Calculated properties

MgVO2 (C2/m) by r²SCAN => calculated electronic band gap 1.55 eV
Co2PtPd (P4/mmm, No. 123) by LDA => C13 191.0 GPa, C33 345.8 GPa, C44 153.8 GPa, largest local magnetic moment (spin contribution) 1.847 μB, MAE (positive for easy axis) 0.462 meV/atom, volumetric magnetocrystalline anisotropy Kmc (positive for easy axis, negative for easy plane) 5.928 MJ/m³
La2TiZnTa2O2 (P-4m2, No. 115) by GGA-PBEsol => DOS within ~0.2 eV of EF 1.363 states/eV per atom
Pb2SnZnTe4 (P4/mmm), at 4 GPa by r²SCAN => relative volume variation -7.650 %
HfTaSnS6 (Cm, No. 8) by r2SCAN+SOC => calculated electronic band gap 0.00 eV
Mg2AlTaO6 (R3, No. 146) by MACE-MPA-0 (machine-learned potential) => C44 90.98 GPa, Poisson's ratio (Hill) 0.272, longitudinal sound velocity vl (polycrystalline) 7.381 km/s, transverse elastic wave velocity in the polycrystal 4.131 km/s, θD from elastic constants 627.3 K
TaGe2 (I4/mmm) by PET-OMat-S (machine-learned potential) => θD from elastic constants 374.0 K
MnNi3Te2Se2 (Cmm2) by GGA-PBEsol => volume per atom 19.9 Å^3/atom
KGeP (P6_3mc, No. 186) by HSE => calculated electronic band gap 1.38 eV
Ta2TiVO8 (Cmmm, No. 65) by HISS => largest local magnetic moment (spin contribution) 2.389 μB
Rh7Ni2 (P-31m, No. 162) by GGA-PBEsol => volume per atom 12.9 Å^3/atom
Sc3YN2 (P6_3/mmc, No. 194), at 6 GPa by GGA-PBEsol => DOS within ~0.4 eV of EF 0.668 states/eV per atom
HfZr4N5 (I4/mmm, No. 139), +2.25% biaxial strain in the (110) plane, other dimensions held by PET-OMat-S (machine-learned potential) => E_strain 21.17 meV/atom, ⟨σ∥⟩ (tension positive) 11.80 GPa
Li3MgMo2Pd18 (I4mm, No. 107) by SevenNet-0 (machine-learned potential) => incompressibility 133 GPa
Sn2SeTe (Pmn2_1, No. 31) by evGW0@PBEsol => calculated electronic band gap 0.65 eV
GeO2 (C2/m), +1% uniaxial strain along [001], other dimensions held by DD-RSH-CAM+SOC => calculated electronic band gap 9.42 eV [observed: unstrained GeO2 (rutile, P42/mnm): band gap 4.68 eV (10 K, optical absorption)]
nickel (Ni) by GGA-PBEsol => net magnetization 0.61 μB/atom [observed: saturation moment per atom 0.605 μB (0 K, absolute saturation)]
As2S2Se (R3m), +1% biaxial strain in the (0001) plane, other dimensions held by HSE06+D3 => calculated electronic band gap 1.11 eV [observed: unstrained As2S2Se (amorphous): optical gap 1.79 eV (298 K, glass; edge at 15% transmission, 0.178 cm thick (absorption about 8 cm-1), optical transmission)]
Sn6GeSi5 (P3m1, No. 156), +1.5% biaxial strain in the (11-20) plane by r²SCAN => volume per atom 27.9 Å^3/atom
La4IrO7 (C2/m, No. 12) by vdW-DF-cx => volume per atom 15.3 Å^3/atom
Pb3Ge5Se2Te6 (Cm) by GGA-PBEsol (remark: doubtful: the gap is so narrow that the bands may be inverted) => harmonic average of the effective mass of holes over crystal directions 0.107 m_0
Tl2ZnSnSe4 (I-42m, No. 121) by HSE12 => volume per atom 27.9 Å^3/atom
CoAl3 (P6_3/mmc, No. 194), +2.25% uniaxial strain along [0001] by rMS-RPBEl => volume per atom 14.3 Å^3/atom
Zr2Se5S (Pm) by GFN1-xTB (tight binding) => volume per atom 21.4 Å^3/atom
Mg2SiGeO6 (P1, No. 1), -0.75% uniaxial strain along [001] by r²SCAN => calculated electronic band gap 1.14 eV
W2MoCo2Ni7 (C2/m, No. 12), -3% biaxial strain in the (010) plane by CHGNet 0.3.0 (machine-learned potential) => volume per atom 11.5 Å^3/atom
ZrTi3Co2Si2 (Pm, No. 6) by PET-OMat-S (machine-learned potential) => incompressibility 147 GPa
Rb2CuNiCl6 (P-3m1, No. 164), +1% biaxial strain in the (0001) plane by MACE-MPA-0 (machine-learned potential) => E_strain 0.645 meV/atom, ⟨σ∥⟩ (tension positive) 0.380 GPa
V4Ni3 (P6/mmm, No. 191) by MACE-MPA-0 (machine-learned potential) => lowest zone-centre optic mode frequency (negative when imaginary) 100.0 cm-1
FeCu7 (Fm-3m, No. 225) by BEEF-vdW (remark: doubtful: it includes the strain energy of another functional's geometry) => ΔEf 0.14 eV atom⁻¹
BaLa2MgS5 (I4/mcm), +2% uniaxial strain along [110], other dimensions held by HSE => calculated electronic band gap 2.36 eV
Mg2PbHg4Se7 (R3m) by TASK => harmonic average of the effective mass of holes over crystal directions 0.236 m_0